Simulation summary

| Crystal | Symmetry | System | Functional | Remark | Result | lab value |
|---|---|---|---|---|---|---|
| bismuth oxyselenide | I4/mmm, No. 139 | - | PBEsol | - | lattice constant a 3.871 Å; lattice constant c 12.13 Å; density 9.660 g/cm³; mean distance to the nearest neighbour 2.502 Å; shortest distance between two atoms 2.313 Å | a = 3.891, c = 12.21 Å (quoted from Boller 1973) |
| vacancy-ordered double perovskite Cs2PtBr6 | Fm-3m | - | LAK | - | calculated smallest direct gap 1.752 eV | optical gap 1.88 eV (powder) |
| HfPtSe4 | P-3m1 | Br substituting for Se (next to 3 Pt), 1 in 16 | LDA | doubtful | density of states within about 0.4 eV of the Fermi level 0.232 states/eV per atom | - |
| FeB-type TiSi | Pnma | (100) surface, 9.7 Å film | LDA | - | density of states within about 0.2 eV of the Fermi level 0.555 states/eV per atom | - |
| W4SeTe7 | Pm, No. 6 | - | PBE+D3(BJ) | - | mean spacing of the layers 13.46 Å | - |
| diamond-cubic germanium(001) surface | Fd-3m, No. 227 | d_slab = 8.6 Å, hydrogen termination | LDA | - | electron affinity 3.69 eV | - |
| RuTe2 | Pa-3 | (001) surface, 12.8 Å film | PBEsol | - | electron affinity 4.63 eV | - |
| B2NP | R3m | (11-20) surface, 8.7 Å film | HSE06@PBE | - | calculated smallest direct gap 1.894 eV | - |
| silicon(IV) oxide | - | film with its surfaces parallel to the (100) planes, thickness ≈ 8 Å | r2SCAN | - | electron affinity 3.55 eV | - |
| Al2TaTi | Pmmm, No. 47 | - | MACE-MPA-0 (machine-learned potential) | - | volume 16.3 Å³/atom | - |
| Ge3Si3N8 | Pm, No. 6 | - | vdW-DF-C09 | - | energy of formation -0.79 eV/atom | - |
| Zr4HfCN4 | C2/m, No. 12 | neutral V_N center (next to 3 Hf and 3 Zr), simulation box of 30 atoms | PBE | - | density of states within about 0.4 eV of the Fermi level 0.296 states/eV per atom | - |
| indium monoarsenide | - | film with its surfaces parallel to the (110) planes, roughly 9 Å in thickness, outermost As sites occupied by Sb | HSE06@PBE | - | ionization energy 4.71 eV | - |
| In2GaAlSb4 | R3m | - | PBEsol | - | lattice constant a 4.479 Å; lattice constant c 43.86 Å | - |
| Pb2Na3(110) surface | C2/m, No. 12 | 5.1 Å thick | PET-OMat-S (machine-learned potential) | - | surface energy 0.25 J/m2 | - |
| niobium(IV) sulfide | P63/mmc, No. 194 | - | r2SCAN | - | density of states within about 0.2 eV of the Fermi level 0.833 states/eV per atom | - |
| WTa3Ge4Si4 | Cm, No. 8 | - | PBEsol | - | density of states within about 0.4 eV of the Fermi level 0.252 states/eV per atom; energy of mixing from WGeSi and TaGeSi in the Cm structure -13.69 meV/atom | - |
| Ag3TlSe2 | C2/m, No. 12 | - | r2SCAN | - | density 7.929 g/cm³; mean distance to the nearest neighbour 2.749 Å; lattice constant a 16.49 Å; lattice constant b 4.330 Å; lattice constant c 8.865 Å; β of the conventional cell 114.8 ° | - |
| L21 InCu2Sc | - | Cd_In center, 1/8 substitution | r2SCAN | - | density of states within about 0.4 eV of the Fermi level 0.367 states/eV per atom | - |
| anatase titanium(IV) oxide(100) surface | I41/amd, No. 141 | 5.7 Å thick | HSEsol | - | electron affinity 4.34 eV | TiO2 (anatase, I41/amd): electron affinity 3.9 eV |
| zinc-blende carborundum(110) surface | - | d_slab = 6.2 Å, hydrogen termination | HSE06@PBE | - | ionization energy 5.78 eV | - |
| Ti2CN | R-3m | (11-20) surface, 7.5 Å film | LDA | - | density of states within about 0.2 eV of the Fermi level 0.335 states/eV per atom | - |
| ZrYCl2 | R3m, No. 160 | two-dimensional crystal, layer number N = 1 | PBE+D3(BJ) | - | density of states within about 0.2 eV of the Fermi level 0.919 states/eV per atom | - |
| Hf4Nb2C3N3 | Pm | neutral Nb vacancy (next to 4 C and 2 N), 24-atom cell, from the pure elements | PBEsol | - | defect formation energy 4.50 eV | - |
| cubic cadmium(II) telluride | - | - | PBE | - | lattice constant a 6.619 Å; density 5.497 g/cm³; mean distance to the nearest neighbour 2.866 Å; shortest distance between two atoms 2.866 Å | a = 6.48 Å (β, cubic), density 5.854 g/cm³ (single crystal, 293 K) |
| Al3P2As(100) surface | Pmn21, No. 31 | 7.9 Å thick | RPBE | - | electron affinity 4.20 eV | - |
| GaMnGe(100) surface | P4/nmm, No. 129 | 7.9 Å thick | PBE | - | mean distance to the nearest neighbour 2.505 Å; distance between the film's outermost nuclei 6.382 Å; shortest distance between two atoms 2.465 Å | - |
| GaAlSc4N6(010) surface | C2/m, No. 12 | 13.8 Å thick | r2SCAN | - | calculated band gap 0.98 eV | - |
| InY3P4 | Pm-3m, No. 221 | - | r2SCAN | - | lattice constant a 5.665 Å | - |
| AlGaP2 | R3m, No. 160 | Cd_Al center (site 2 of 2), 1/8 substitution | r2SCAN | doubtful: the moment doesn't fit the electron count, so bands are partly filled on this k-mesh | net spin moment of the cell 0.555 μB; largest spin moment on one atom 0.074 μB | - |
| orthorhombic tungsten(IV) telluride | - | two-dimensional crystal, 2-layer | PBE+D3(BJ) | doubtful: the result may have an error that comes from the set-up or the analysis | work function 4.39 eV | WTe2 (Pmn21): work function 4.9 eV ((001) face, laser ARPES) |
| Ni3Sn2Sb2 | C2/m | (001) surface, 10.2 Å film | PBE | - | density of states within about 0.2 eV of the Fermi level 0.475 states/eV per atom | - |